Simulation summary

Neutral oxygen at an interstitial site (O_i) in SeS (P2) (24-atom host supercell) was studied in PBE+D3(BJ), where its theoretical widest gap near the Fermi level equals 0.852 eV and its theoretical gap between filled and empty levels equals 0.852 eV.

Within GGA-PBE, a vanadium dopant on a hafnium site in HfZr2SiO8 (Cmmm) (1 out of 4) is found to have a theoretical widest gap near the Fermi level of 0.779 eV and a theoretical gap between filled and empty levels of 0.779 eV.

Ba substituting for La in La2O3 (C2/m) (under -4.5% of biaxial strain in the (11-20) plane, 25% Ba) was studied in PBEsol+D3(BJ), where its theoretical widest gap near the Fermi level equals 3.411 eV and its theoretical gap between filled and empty levels equals 0.000 eV. In the lab, undoped La2O3 (P-3m1) shows a band gap of 6.0 eV (indirect, approximate).

An oxygen dopant on a nitrogen site (ON) (site 4 of 8) in ordered Ge1.5Si1.5N4 (Pm) (6.25% O doping) was studied in HSE06@PBE, where its theoretical widest gap near the Fermi level equals 2.218 eV, its theoretical gap between filled and empty levels equals 1.149 eV, its net spin moment of the cell equals 1 μB and its largest spin moment on one atom equals 0.200 μB.

A lead dopant on an antimony site (PbSb) (site 2 of 2) in a sheet of GeSb2Te4 (12.5% Pb doping) was studied in HSE, where its theoretical widest gap near the Fermi level equals 0.596 eV, its theoretical gap between filled and empty levels equals 0.000 eV, its net spin moment of the cell equals 1 μB and its largest spin moment on one atom equals 0.066 μB.

A neutral missing oxygen atom (VO) (site 3 of 8) in Ti2ZrHfO8 (Pm) (24-atom host supercell) was studied in PBE0, where its theoretical widest gap near the Fermi level equals 3.266 eV and its theoretical gap between filled and empty levels equals 2.312 eV.

Bi2Sb4Te9 (P1) was studied in r2SCAN0, where its theoretical widest gap near the Fermi level equals 1.336 eV and its theoretical gap between filled and empty levels equals 1.336 eV.

Within HSE06@PBE, a neutral missing oxygen atom (VO) (site 1 of 2) in ordered Ga0.5Al1.5O3 (R3) (40-atom host supercell) is found to have a theoretical widest gap near the Fermi level of 4.883 eV and a theoretical gap between filled and empty levels of 4.883 eV. Measurements on Ga0.5Al1.5O3 (alloy, R-3c) find a band gap of 7.88 eV (film, XPS energy-loss onset).

Within HSE06@PBE, GaIn7Al4N12 (P3m1) is found to have a theoretical widest gap near the Fermi level of 1.524 eV and a theoretical gap between filled and empty levels of 1.524 eV.

A neutral Pb interstitial in BaPbSSe (R3m) (28-atom cell) was studied in PW91, where its theoretical widest gap near the Fermi level equals 0.671 eV and its theoretical gap between filled and empty levels equals 0.598 eV.

Within PBE+D3, Te substituting for As in BaZnAsF (P4/nmm) (12.5% Te) is found to have a theoretical widest gap near the Fermi level of 0.224 eV and a theoretical gap between filled and empty levels of 0.000 eV.

Within LAK, a neutral O vacancy (site 4 of 4) in LaYTa2O8 (C2) (24-atom cell) is found to have a theoretical widest gap near the Fermi level of 2.975 eV and a theoretical gap between filled and empty levels of 1.639 eV.